First-principles data

crystal; symmetry; system; theory; remark; result; measured
PtS₂ (platinum disulfide); R3̄m, #166; free-standing 2D crystal, 2-layer slab; LDA; -; conduction band minimum below the vacuum level 4.91 eV; -
SiGe; R3; neutral Ge vacancy (site 3 of 4), 48-atom cell, Si-rich; r2SCAN; -; E_form 3.08 eV; -
Cr₃Ta₄C₇; R3, #146; F atom occupying a C lattice site (site 3 of 3), 7.14% F doping; r2SCAN+rVV10; -; "N(E) within ~0.4 eV of EF 0.254 states/eV per atom; DOS spin polarization near EF -0.51 %; total magnetic moment per cell 13.22 μB; largest atomic spin magnetic moment 2.276 μB"; -
Al₂InN₃; Imm2, #44; (100) surface, 9.6 Å slab; r2SCAN; -; γ_surf 2.02 J/m^2; -
VNICl₃; -; S atom occupying a Cl lattice site (site 3 of 3) in a sheet, 5.56% S doping; optPBE-vdW; -; "total magnetic moment per cell 1 μB; largest atomic spin magnetic moment 0.339 μB"; -
Zr₂BN; Cmcm, #63; (001) surface, 9.5 Å slab; PBEsol; -; N(E) within ~0.2 eV of EF 0.432 states/eV per atom; -
Al₂In; P3̄m1, #164; (112̄0) surface, 6.0 Å slab; LDA; doubtful; N(E) within ~0.2 eV of EF 0.509 states/eV per atom; -
Hf₄S; P2/c, #13; -; PET-OMat-S (machine-learned potential); without LO-TO splitting; highest Γ-point phonon frequency 370 cm⁻¹; -
IrCuB; Fdd2; neutral Ir-on-B antisite, 24-atom cell; HSE06; -; N(E) within ~0.4 eV of EF 0.283 states/eV per atom; -
PtSnSe₄; C2/m, #12; free-standing 2D crystal, 2-layer slab; rev-vdW-DF2; -; orientationally averaged effective hole mass (harmonic average) 0.408 m_e; -
PtCo₂Si₂; P4/mbm, #127; (100) surface, 6.6 Å slab; HSE06; -; calculated band gap 0.00 eV; -
PdScSi; P6̄m2, #187; -; PBEsol; -; "elastic stiffness c33 148.6 GPa; elastic stiffness c44 59.65 GPa; Voigt-Reuss-Hill Poisson ratio ν_VRH 0.296; aggregate compressional wave velocity VP 5.953 km s⁻¹; polycrystalline transverse sound velocity 3.202 km s⁻¹; Debye temperature (elastic) 420.9 K"; PdScSi (orthorhombic TiNiSi type, Pnma): Debye temperature 354 K (calorimetric, heat capacity)
MnCaCl₄; P2/m, #10; free-standing 2D crystal, 2-layer slab; BEEF-vdW; -; IP 6.93 eV; -
Al₄Cu₇CoMn₄; P4̄3m, #215; -; MACE-MPA-0 (machine-learned potential); -; incompressibility 124 GPa; -
In₄Zr₅Hf; P4/mmm, #123; (110) surface, 8.8 Å slab; HISS; -; calculated band gap 0.00 eV; -
Ge₂MnTe₄; R3̄m, #166; -; optB86b-vdW; -; "N(E) within ~0.4 eV of EF 0.469 states/eV per atom; DOS spin polarization near EF 22.37 %; largest atomic spin magnetic moment 3.427 μB"; -